Pb4(BO3)2(SO4) (P21/c)
functional: r²SCAN+D4
calculated electronic band gap: 3.45 eV
measured: band gap 4.03 eV (monoclinic)

O₁₈Pb₂Se₅V₃ (Pnma)
functional: HSE06
calculated electronic band gap: 3.97 eV
measured: O18Pb2Se5V3 (orthorhombic): band gap 3.14 eV

terbium iron garnet (Tb₃Fe₅O₁₂)
functional: rVV10
mean atomic volume: 12.2 Å3/atom
measured: volume 12.02 Å³/atom (diffraction)

BaMgF4 (Cmc21)
functional: HSE06
ion-clamped dielectric constant: 2.15

orthorhombic europium(III) fluoride
functional: AM05
mean atomic volume: 12.7 Å3/atom
measured: volume 12.74 Å³/atom (diffraction)

antifluorite Na2S (Fm-3m)
functional: OFR2
elastic stiffness constant C33: 61.4 GPa
elastic stiffness constant C44: 19.1 GPa
elastic stiffness constant C66: 19.1 GPa
measured: C44 21.3 GPa (antifluorite)

CoP (Pnma)
functional: r²SCAN
crystal cohesive energy: 4.56 eV/atom

Nowotny–Juza CdLiP
functional: r²SCAN+rVV10
formation energy: -0.56 eV/atom

BIBO (bismuth triborate)
functional: PBE+D3
bulk modulus K: 47 GPa
measured: bulk modulus 38 GPa (high-pressure powder XRD)

AgI₃O₉Pd (P-1)
functional: BLYP
remark: it relaxed far from the starting structure
formation energy: -0.22 eV/atom

AlNTi₂ (P6₃/mmc)
functional: optB86b-vdW
longitudinal sound velocity: 8.61 km/s
S-wave velocity VS: 5.28 km/s
θD: 736 K
measured: longitudinal speed of sound 8700 m/s (211 MAX phase), transverse speed of sound 5100 m/s (211 MAX phase), Debye temperature 740 K (211 MAX phase, from elastic constants)

GdPt (Pnma)
functional: r²SCAN0
mean atomic volume: 22.6 Å3/atom
measured: volume 22.25 Å³/atom (diffraction)

tetragonal Br₅CsPb₂ (I4/mcm)
functional: vdW-DF-cx
lattice parameter along the a axis: 8.420 Å
length of lattice vector c: 14.963 Å
measured: a = 8.48, c = 15.25 Å (body-centered tetragonal, 300 K)

hexagonal InSc₃ (P6₃/mmc)
functional: r²SCAN+D3
local spin moment on Sc: 0.46 μ_B
measured: ordered moment 0.051 μB (for Sc, magnetisation)

kotoite (magnesium orthoborate)
functional: r²SCAN+D3
lattice parameter along the a axis: 4.486 Å
lattice parameter b: 5.364 Å
length of lattice vector c: 8.375 Å
measured: a = 4.497, b = 5.398, c = 8.416 Å (diffraction, on the paper's own axes)

CaF2-type cobalt disilicide
functional: r²SCAN
mean atomic volume: 12.5 Å3/atom
measured: volume 12.87 Å³/atom (diffraction)